First-principles data

HSE06 predicts that CsPbBr3 (R-3c) has a volume of 41.5 Å³/atom. When CsPbBr3 (Pnma) is measured, the volume is 39.66 Å³/atom (293 K, diffraction).
vdW-DF-C09 predicts that PbTi2Zr2P (I4mm) has a density of states within about 0.2 eV of the Fermi level of 0.865 states/eV per atom.